First-principles data

WSnO4 (Pnna), +2.25% biaxial strain in the (100) plane, other dimensions held by HSE => lowest ω_opt(Γ) (< 0 if imaginary) -54.86 cm-1
magnesium beryllium zinc sulfide (MgBe2ZnS4) (P-42m) by r²SCAN => one-third of the trace of the high-frequency dielectric tensor 4.768, static refractive index n(0) averaged over directions 2.184, refractive index difference ne − no 0.025
TiSiC2 (P-4m2), -0.5% [110] uniaxial strain by r²SCAN => mean strain normal to the load axis 0.202 %
Cd4SeTe3 (R-3m) by HSE => theoretical energy gap 0.0 eV
HgSbS3 (Cmc21), on the lattice of InSbS3 by rVV10 (remark: doubtful: differences from other cells or methods may come from unequal k-meshes, smearings or other settings; without LO-TO splitting) => highest optical phonon frequency at Γ 303 cm-1
gallium aluminum nitride (Ga4AlN5) (I-4m2) by r²SCAN => volume per atom 11 Å3/atom
sodium lanthanum vanadium oxide (NaLaVO4) (P4/nmm), -0.75% [001] uniaxial strain by SevenNet-0 (machine-learned potential) (remark: not the ground state; without LO-TO splitting) => highest optical phonon frequency at Γ 877 cm-1
copper indium tungsten oxide (CuInW2O8) (C2/c) by HSE => volume per atom 12 Å3/atom [observed: volume = 11.68 Å³/atom (diffraction)]
LaPdCu2 (R3m) by optB88-vdW => volume per atom 20 Å3/atom
SnGeTi2O6 (Pm) by HSE (remark: doubtful: it includes the strain energy of another functional's geometry) => ΔE_mix vs. P21/m SnTiO3 and P21/m GeTiO3 5.170 meV per atom
Ba2GaO4 (I4/mmm) by HSEsol => theoretical energy gap 0.0 eV
AuCuZnAl intermetallic (P4mm) by GGA-PBEsol => volume per atom 14 Å3/atom
titanium gallium nitride (TiGaN2) (R3m) by rev-vdW-DF2 (remark: doubtful: it includes the strain energy of another functional's geometry) => ΔEf -1.0 eV per atom
Mg5Y (Cmmm) by r²SCAN => longest Mg bond length in the first coordination shell 3.366 Å
TlSiS3 (P-31m) by SOGGA => theoretical energy gap 0.5 eV
AgTlGeCl6 (P312) by SevenNet-l3i5 (machine-learned potential) (remark: without LO-TO splitting) => highest optical phonon frequency at Γ 267 cm-1
NbS (niobium(II) sulfide) (P-6m2), +2% (10-10) biaxial strain by HSE (remark: without LO-TO splitting) => highest optical phonon frequency at Γ 359 cm-1
rubidium copper oxide (RbCuO) (I4/mmm) by HSE => theoretical energy gap 2.7 eV
monoclinic Cu2SiS3 (Cc), +3% (001) biaxial strain by r²SCAN => ΔE vs. the undeformed cell 16.50 meV per atom, direction-averaged in-plane stress σip (positive for tension) 4.831 GPa
sodium nickel zinc oxide (Na2NiZnO4) (P2/m), -2.4% [100] uniaxial strain by HSE (remark: doubtful) => theoretical minimum direct band gap 1.444 eV
RuMoSi4C6 (P3m1) by DFT-LDA (remark: doubtful: it includes the strain energy of another functional's geometry) => ΔEf 0.1 eV per atom
CaZnAl intermetallic (P-62m) by r²SCAN => volume per atom 21 Å3/atom
Nb2Cu intermetallic (P21/m) by optB86b-vdW => N(E) within ~0.2 eV of EF 0.816 states/eV per atom
Ca4Cl3FAt4 (I-42m) by mBEEF => hole effective mass (harmonic mean over directions) 1.942 mₑ